Computed values

rock-salt RbBr (Fm-3m), (110) surface, 9.7 Å film by LDA -> ionization potential 5.34 eV
CuPt-ordered Ga2PAs (R3m) by GGA-PBEsol -> calculated band gap 0.95 eV [experiment: Ga2PAs (alloy, F-43m): band gap = 2.0 eV (300 K)]